| Formula | Space group | Case | Theory | Result | experiment |
|---|---|---|---|---|---|
| cubic perovskite cesium cadmium fluoride | Pm-3m, no. 221 | uniaxial strain ∥ [110]: +2% | DFT-PBE | computed bandgap energy 3.30 eV | - |
| trigonal CdZn2S3 | P3m1, no. 156 | uniaxial strain ∥ [1-100]: -1.2% | DFT-PBE | average electron effective mass 0.15 m_0 | - |
| Sc3InAlN5 | Cm | +3.6% biaxial strain in the (100) plane, other dimensions held | r²SCAN+rVV10 | computed bandgap energy 1.27 eV | - |
| trigonal ordered Ge0.2Si0.8C | P3m1, no. 156 | ε_biax = +1% in the (0001) plane | DFT-PBEsol | hole effective mass (harmonic mean over directions) 0.578 m_0; total energy per atom referenced to zero strain 3.826 meV per atom; avg. in-plane stress (+ = tension) 5.616 GPa | - |
| cubic ordered Mg0.75Zn0.25S | Pm-3m, no. 221 | ε_biax = -2.25% in the (001) plane | PET-OMAD-S+D3(BJ) (machine-learned potential) | total energy per atom referenced to zero strain 10.89 meV per atom; avg. in-plane stress (+ = tension) -4.906 GPa | - |
| Ba3AsPO8 | R3m | +1.5% uniaxial strain along [0001] | DFT-PBE | average electron effective mass 0.51 m_0 | - |
| trigonal GeBi3SbTe7 | P3m1, no. 156 | - | r²SCAN+rVV10 | average electron effective mass 0.17 m_0 | - |
| Cs2LiSbI6 | Fm-3m | - | DFT-PBEsol | average volume per atom 41.0 A^3/atom | - |
| cubic ruthenium monosilicide (RuSi) | F-43m, no. 216 | - | DFT-PBEsol | computed bandgap energy 0.32 eV | RuSi (P213): band gap = 0.26 eV (electrical transport) |
| rhombohedral PbSiCSe | R3m, no. 160 | under 2 GPa pressure | HSE06@PBE | computed smallest valence-to-conduction band gap at the same k-point 1.558 eV | - |
| orthorhombic CdSnMgO3 | Pmm2, no. 25 | - | DFT-PBEsol | average volume per atom 17.0 A^3/atom | - |
| trigonal TiSSe | P3m1, no. 156 | fixed HfSSe cell | r²SCAN+D3(BJ) | computed smallest valence-to-conduction band gap at the same k-point 0.534 eV | - |